DFT results

Cu3Au-type Ir3Ta by DFT-PBEsol → volume 14.7 Å³/atom; vs observed: volume 14.70 Å³/atom (diffraction)
TiO2 (titanium dioxide) (P3121), +0.5% [11-20] uniaxial strain by PBE+U → mean electron mass 1.44 m_e; vs observed: unstrained TiO2 (anatase, I41/amd): electron mass 1 m_e (single crystal)